{"compound": "Zr4Ir2Co", "space_group": "R-3m", "system": "at 8 GPa", "method": "r2SCAN", "net magnetic moment [μB per atom]": 0.18}
{"compound": "hcp Mn", "space_group": "P63/mmc, no. 194", "system": "P = 10 GPa, initial structure: hcp", "method": "r2SCAN", "remark": "doubtful: it includes the strain energy of another functional's geometry", "enthalpy relative to the P63/mmc structure [meV/atom]": -5.64}
{"compound": "BaCaRh4In2", "space_group": "P2/m", "system": "+2.4% biaxial strain in the (001) plane", "method": "PET-OMat-S (machine-learned potential)", "energy relative to the unstrained cell [meV/atom]": 7.992, "mean in-plane stress, positive in tension [GPa]": 2.152}
{"compound": "SrIn", "space_group": "P63/mmc", "method": "PBEsol", "bulk modulus [GPa]": 21}
{"compound": "monoclinic C28H16S2", "space_group": "P21/c, no. 14", "system": "at 6 GPa", "method": "r2SCAN+D3(BJ)", "volume [Å³ per atom]": 8.0, "observed": "C28H16S2 (P21/c) at ambient pressure: volume = 10.14 Å³/atom (113 K, diffraction)"}
{"compound": "trigonal Al5InP2As4", "space_group": "P3m1, no. 156", "system": "-1% axial strain in the [1-100] direction", "method": "HSE06", "calculated band gap [eV]": 1.32}
{"compound": "rhombohedral CAl4Cl6O", "space_group": "R3m, no. 160", "system": "at 1 GPa", "method": "optB88-vdW", "calculated smallest direct gap [eV]": 2.528}
{"compound": "wurtzite ZnS", "system": "initially wurtzite", "method": "PBEsol", "formation energy [eV per atom]": -0.81, "observed": "ZnS (sphalerite, F-43m): formation enthalpy = -206 kJ/mol (298 K)"}